Crystal	Symmetry	Case	Method	Remark	Result	experiment
rhombohedral Hf2N9Ti6W	R3m	-	DFT-r2SCAN	-	compression modulus 285 GPa	-
monoclinic Ca3PbS4	P2_1/m	-	DFT-HSE06	-	computed minimum direct energy gap 3.16 eV; computed energy gap including spin-orbit interaction 2.64 eV	-
Cs2GeTe3	C2/m	-	r²SCAN+rVV10	-	magnetic moment per atom 0.00 μB per atom	-
monoclinic Nb4S4V	C2/m	-	DFT-r2SCAN	-	modulus of elasticity in shear 69 GPa; elastic modulus (E) 172 GPa	-
orthorhombic C4Hf3Nb	Cmmm	-	DFT-r2SCAN	-	ΔH_f -1.00 eV atom⁻¹	-
monoclinic BaGd7HfO16Sc7	Cm	-	DFT-r2SCAN	the magnetic order is undecided	site magnetic moment (max.) 6.87 μB; μ_0M 0.14 T; energetic preference for ferromagnetism over the lowest-lying alternative ordering -4 meV per magnetic atom	-
Sr5PtBi3	P63/mcm	-	r²SCAN+rVV10	the magnetic order is undecided	magnetic moment per atom 0.03 μB per atom	-
NdPtSb	F-43m	(210) surface	DFT-r2SCAN	-	γ_surf 1.17 J/m2	-
tetragonal Cu2GaO4	I4_1/amd	-	DFT-r2SCAN	-	modulus of elasticity in shear 55 GPa; elastic modulus (E) 151 GPa	-
trigonal CsN4ReSi	P-3m1	-	r²SCAN+rVV10	-	magnetic moment per atom 0.00 μB per atom	-
orthorhombic Ge6Hf4Sc3Te	Pmmn	-	r²SCAN+rVV10	-	crystal density 8.71 g/cm^3; signed distance to the hull of all other phases (positive above) 43 meV atom⁻¹; cohesive energy of the solid 5.58 eV atom⁻¹; density of states at the Fermi level 0.43 per eV per atom	-
TiTaFe4Al2	P4/mmm	-	DFT-r2SCAN	-	crystal density 8.50 g/cm^3; signed distance to the hull of all other phases (positive above) 28 meV atom⁻¹; cohesive energy of the solid 5.08 eV atom⁻¹; density of states at the Fermi level 0.67 per eV per atom	-
orthorhombic AlPSe4SiZn2(061)	C222	-	DFT-r2SCAN	-	γ_surf 0.63 J/m2	-
tetragonal AlInTe2	I4/mcm	-	DFT-HSE06	-	computed band gap E_g 0.20 eV	-
molybdomenite (O3PbSe)	-	-	r²SCAN+rVV10	-	crystal density 7.14 g/cm^3; signed distance to the hull of all other phases (positive above) -63 meV atom⁻¹; cohesive energy of the solid 4.03 eV atom⁻¹	density 7 g/cm³ (monoclinic, 298 K)
trigonal NO2TaTi2(10-13)	P3_121	-	DFT-r2SCAN	-	vacuum work function 3.67 eV	-
triclinic B8N8O6Ti3(001)	P-1	-	DFT-r2SCAN	-	E_vac − E_VBM 5.76 eV	-
tetragonal Fe11SiY	P4/nmm	-	DFT-r2SCAN	-	atomic volume 13.3 Å^3/atom	-
rhombohedral Al4GePd3(0001)	R-3m	-	DFT-r2SCAN	-	γ_surf 1.22 J/m2	-
orthorhombic Ni20Po3Se4Ta4Te	Amm2	-	r²SCAN+rVV10	-	crystal density 9.64 g/cm^3; signed distance to the hull of all other phases (positive above) 25 meV atom⁻¹; cohesive energy of the solid 5.03 eV atom⁻¹; density of states at the Fermi level 0.44 per eV per atom	-
monoclinic Ba11C60Ga9	Cm	-	r²SCAN+rVV10	-	magnetic moment per atom 0.00 μB per atom	-
monoclinic AlIrMo2O12Y2	P2_1	-	DFT-r2SCAN	-	atomic volume 11.4 Å^3/atom	-
rhombohedral FeLaO3	-	-	DFT-HSE06	-	ΔH_f -2.73 eV atom⁻¹	FeLaO3 (Pnma): formation enthalpy -1351 kJ/mol (compiled experimental thermochemistry)
Sr4Ga2HfWO12	P4/m	neutral O vacancy	DFT-r2SCAN	-	vacancy-induced change in total magnetic moment 0.00 μB	-